VCl3 [R-3, #148] / BEEF-vdW / V spin moment: 1.82 Bohr magnetons
brannerite-type MgV2O6 [C2/m] / revTPSS / unit-cell parameter a: 9.288 Å / b: 3.496 Å / unit-cell edge length c: 6.698 Å / unit-cell angle β: 113.46 deg; vs measured: a = 9.279, b = 3.502, c = 6.731 Å (powder, X-ray diffraction, on the paper's own axes)
CaTe2O5 [P2_1/c, #14] / revPBE+D3 / static relative permittivity: 14.0; vs measured: CaTe2O5 (phase not stated): static permittivity = 19.3 (ceramic, at 10 GHz)
Ba2CoWO6 [Fm-3m] / revPBE / high-frequency dielectric constant ε_∞: 6.83
tetragonal Ni3P / PBE+U / average volume per atom: 11.5 Å³ per atom; vs measured: volume = 10.98 Å³/atom (diffraction)
hexagonal Na3Sb [P6_3/mmc, #194] / LAK / unit-cell parameter a: 5.341 Å / unit-cell edge length c: 9.474 Å; vs measured: a = 5.366 Å (Na3As type)
Hg2SO4 [P2/c, #13] / rev-vdW-DF2 / calculated E_gap: 2.01 eV
YbAs [Fm-3m, #225], geometry optimized with r2SCAN / HISS / calculated E_gap: 0.00 eV; vs measured: band gap = 0 eV (a metal, no gap)
bixbyite-type Tl2O3 / optB88-vdW / average volume per atom: 15.4 Å³ per atom; vs measured: volume = 14.65 Å³/atom (diffraction)
TiOCl [Pmmn] / r2SCAN0 / Ti spin moment: 0.69 Bohr magnetons
chalcopyrite AgAlSe2 [I-42d], on the r2SCAN structure / r2SCAN0 / calculated minimum direct energy gap: 3.30 eV; vs measured: band gap = 2.55 eV (chalcopyrite)
orthorhombic BaBr2, after r2SCAN+rVV10 structural relaxation / HISS / calculated minimum direct energy gap: 5.80 eV
rhombohedral Bi2Te3 [R-3m] / PBE0 / T_D: 119 K; vs measured: Debye temperature = 155 K (calorimetric, low-temperature limit)
wolframite-type MnMoO4 [P2/c] / PBE0 / formation enthalpy: -2.02 eV atom⁻¹; vs measured: MnMoO4 (C2/m): formation enthalpy = -290.7 kcal/mol, or -2.101 eV/atom (298 K)
TiS3 [P2_1/m, #11] / r2SCAN+D4 / highest Γ-point phonon frequency including LO-TO splitting: 573 cm-1
IrGe [Pnma] / PBE0 / average volume per atom: 15.4 Å³ per atom; vs measured: volume = 15.37 Å³/atom (diffraction)
Na2ZnGe2Se6 [I4/mcm, #140] / optB86b-vdW / formation enthalpy: -0.61 eV atom⁻¹
zircon-type BiVO4 / PBEsol / calculated E_gap: 2.53 eV
Cr5Si3 [I4/mcm] / vdW-DF-cx / Cr spin moment: 0.00 Bohr magnetons / Si spin moment: 0.00 Bohr magnetons
inverse spinel CuFe2O4 [Imma, #74] / revPBE / magnetic moment per atom: 0.14 μB/atom; vs measured: CuFe2O4 (spinel): saturation moment per atom = 0.186 μB
Ag2MoI4O14 [C2/c] / r2SCAN+rVV10, corrected for spin-orbit coupling / formation enthalpy: -0.67 eV atom⁻¹
CdTe / r2SCAN / C33: 51.8 GPa / C44: 20.3 GPa / C66: 20.3 GPa; vs measured: C44 = 20.4 GPa (cubic)
Ti2AlC MAX phase / RPBE (remark: without LO-TO splitting) / highest-frequency Γ mode without LO–TO splitting: 628 cm-1
KZn4(BO3)3 [P2/c, #13] / r2SCAN / average volume per atom: 12.6 Å³ per atom; vs measured: volume = 12.70 Å³/atom (diffraction)